First-principles data

| Compound | Symmetry | System | lab value | Theory | Remark | Result |
|---|---|---|---|---|---|---|
| Ti4Ga2GeC | P-6m2, hexagonal | 2 + 2 superlattice | - | SevenNet-0 (machine-learned potential) | - | volume 15.2 Å³/atom |
| Ti2TaWMo2Co2 | Pmm2, orthorhombic | 1 + 1 superlattice | - | r²SCAN | - | density of states within about 0.4 eV of the Fermi level 0.795 states/eV per atom; spin polarisation near the Fermi level 22.41 %; largest spin moment on one atom 1.606 μB |
| YPt2B2C | I4/mmm | - | - | r²SCAN | - | volume 12.8 Å³/atom |
| TaMnNi2 | I4/mmm, tetragonal | - | - | PET-OMat-S (machine-learned potential) | - | volume 12.6 Å³/atom |
| TlCuO2 | P63/mmc | - | - | LAK | - | density of states within about 0.4 eV of the Fermi level 0.511 states/eV per atom |
| LaFI2 | - | two-dimensional crystal | - | r²SCAN+D3(BJ) | - | ionization energy 6.78 eV |
| WIr2Pt2 | P4/n | 2 + 2 superlattice | - | PET-OMat-S (machine-learned potential) | - | energy of formation -0.22 eV/atom |
| B2 HfRu | - | - | formation enthalpy -183.6 kJ/mol (calorimetry) | LDA | - | energy of formation -0.78 eV/atom |
| ScGaInAlN4 | P1, triclinic | 2 + 2 superlattice | - | HSE | doubtful: the cells may differ in a second way, such as a distortion that only some of them made, so their differences needn't come from the stated change | calculated band gap 3.21 eV |
| Ni2In3 | P-3m1, trigonal | - | volume 17.65 Å³/atom (diffraction) | HISS | - | volume 17.3 Å³/atom |
| IrRhGe2 | Pmc21, orthorhombic | 1 + 1 superlattice | - | r²SCAN+SOC | doubtful: it includes the strain energy of another functional's geometry | energy of formation -0.43 eV/atom |
| Rb2AgCuTe2 | P-6m2, hexagonal | - | - | r²SCAN | - | energy of formation -0.71 eV/atom |
| SbP5 | Cm | - | - | GGA-PBEsol | - | volume 18.9 Å³/atom |
| CrFeNi8 | P4/n, tetragonal | 2 + 2 superlattice | - | MS0 | - | net moment 1.11 μB/atom |
| Y2Ir2Zn | Immm | - | - | TASK | - | density of states within about 0.4 eV of the Fermi level 0.436 states/eV per atom |
| CdHgSe2 | P4/nmm | 2 + 2 superlattice | - | GGA-PBEsol | - | calculated band gap 0.00 eV |